Simulation summary

## ordered Sn₀.₃₇₅Si₀.₆₂₅ (P4̄m2, No. 115), neutral Si_{Sn} defect (site 1 of 2), 32-atom host supercell
HSE06 results
theoretical widest gap near the Fermi level: 0.705 eV
theoretical gap between filled and empty levels: 0.705 eV

## BaH₄O₄P₂ (Ccce, No. 68), neutral Cuᵢ defect, 44-atom host supercell
DD-RSH-CAM results
theoretical widest gap near the Fermi level: 4.854 eV
theoretical gap between filled and empty levels: 2.918 eV
net spin moment of the cell: 1 μB
largest spin moment on one atom: 0.057 μB

## Sr2GeO4 (Ama2), La substituting for Sr (15-fold site), 1 in 8
TASK results
theoretical widest gap near the Fermi level: 2.901 eV
theoretical gap between filled and empty levels: 1.520 eV

## Hg2NiTeO6 (R-3), neutral Te-on-Hg antisite, 40-atom cell
B3LYP results
remark: not the ground state; doubtful
theoretical widest gap near the Fermi level: 1.508 eV

## stannite-type CdCu₂Se₄Sn, Ca_{Cu} defect, 1 in every 8 substituted
HSE06 results
theoretical widest gap near the Fermi level: 0.568 eV
theoretical gap between filled and empty levels: 0.000 eV
observed: undoped CdCu2Se4Sn (tetragonal, I-42m): band gap 0.96 eV

## Cs2V5O13 (I4mm), neutral Ne interstitial, 40-atom cell
PBEsol results
remark: doubtful: the moment doesn't fit the electron count, so bands are partly filled on this k-mesh
theoretical widest gap near the Fermi level: 1.985 eV
theoretical gap between filled and empty levels: 0.000 eV

## Na2AcYS4 (P2/m), P substituting for S (next to 2 Ac, 3 Na and 1 Y), 1 in 16
HSE06 results
theoretical widest gap near the Fermi level: 1.466 eV
theoretical gap between filled and empty levels: 0.979 eV
net spin moment of the cell: 1 μB

## ordered Cd₀.₂₅Zn₀.₇₅S₀.₅Se₀.₅ (P4̄m2, No. 115)
DD-r²SCANH results
theoretical widest gap near the Fermi level: 2.844 eV
theoretical gap between filled and empty levels: 2.844 eV

## AgScSe₂ (R3m, No. 160), neutral Seᵢ defect, 28-atom host supercell
DSH results
theoretical widest gap near the Fermi level: 2.081 eV
theoretical gap between filled and empty levels: 2.081 eV

## tetragonal scheelite BiO₄V (I4₁/a, No. 88), Y_{V} defect, with 25% yttrium
HSE06 results
remark: doubtful: two programs disagree under PBEsol
theoretical widest gap near the Fermi level: 2.384 eV

## InSbCl6 (P312), neutral Cl vacancy, 24-atom cell
PBEsol+D3(BJ) results
theoretical widest gap near the Fermi level: 1.150 eV
theoretical gap between filled and empty levels: 0.437 eV

## Cd₂MgTe₆Zn₃ (Pm, No. 6), Ga_{Zn} defect (site 3 of 3), 1 in every 12 substituted
DD-r²SCANH results
theoretical widest gap near the Fermi level: 1.012 eV
largest spin moment on one atom: 0.201 μB

## KLaS₂ (R3̄m, No. 166), Y_{La} defect, 1 in every 7 substituted
GW (G₀W₀@HSE06) results
theoretical widest gap near the Fermi level: 4.397 eV
theoretical gap between filled and empty levels: 4.397 eV
observed: KLaS2 (R-3m): band gap 3.82 eV (doped, band edge in photoluminescence excitation)

## Ba₂O₆SnTi (Fm3̄m, No. 225)
HSE03 results
theoretical widest gap near the Fermi level: 4.317 eV
theoretical gap between filled and empty levels: 4.317 eV

## trirutile Bi₂MgO₆
HISS+SOC results
remark: doubtful
theoretical widest gap near the Fermi level: 2.384 eV
observed: band gap 1.8 eV (approximate, n-type conducting)

## Bi₂O₄Sr (C2/m, No. 12)
r²SCAN0 results
theoretical widest gap near the Fermi level: 4.415 eV
theoretical gap between filled and empty levels: 4.415 eV

## FrLiWO4 (I-4), neutral W vacancy, 28-atom cell
HSE12 results
remark: doubtful: the cell's symmetry or starting geometry may have kept it from a lower structure
theoretical widest gap near the Fermi level: 3.518 eV
theoretical gap between filled and empty levels: 3.518 eV
net spin moment of the cell: 6 μB
largest spin moment on one atom: 1.307 μB

## Al₆As₁₀Ga₉P₃Te₂ (P1, No. 1), long dopant–dopant distance
HSE06 results
theoretical widest gap near the Fermi level: 1.699 eV

## Ga3AlP3As (Pm)
PBEsol results
theoretical widest gap near the Fermi level: 1.151 eV
theoretical gap between filled and empty levels: 1.151 eV

## MnMoO₆Te, neutral Vac_{Mn} defect in a sheet, 36-atom host supercell
HISS results
theoretical widest gap near the Fermi level: 2.890 eV
theoretical gap between filled and empty levels: 2.890 eV
net spin moment of the cell: 13 μB
largest spin moment on one atom: 4.375 μB

## ordered GaTe₀.₆₂₅S₀.₃₇₅ (P3m1, No. 156), Sb_{S} defect (site 2 of 3), 1 in every 9 substituted
HSE06+D3(BJ) results
theoretical widest gap near the Fermi level: 0.595 eV
theoretical gap between filled and empty levels: 0.000 eV
largest spin moment on one atom: 0.321 μB

## Cu₂O₂Sr (I4₁/amd, No. 141), Rh_{Cu} defect, 1 in every 12 substituted
r2SCAN results
remark: doubtful: the cell isn't fully relaxed
theoretical widest gap near the Fermi level: 1.027 eV
theoretical gap between filled and empty levels: 0.102 eV
observed: undoped Cu2O2Sr (I41/amd): band gap 3.3 eV (298 K)

## Hf4ZrS10 (P-3m1), Ta substituting for Hf (site 2 of 2), 1 in 12
rVV10 results
remark: doubtful: the moment doesn't fit the electron count, so bands are partly filled on this k-mesh
theoretical widest gap near the Fermi level: 0.607 eV
theoretical gap between filled and empty levels: 0.000 eV

## GeO₅Sr₃ (I4/mcm, No. 140)
HSEsol results
theoretical widest gap near the Fermi level: 4.467 eV
theoretical gap between filled and empty levels: 4.467 eV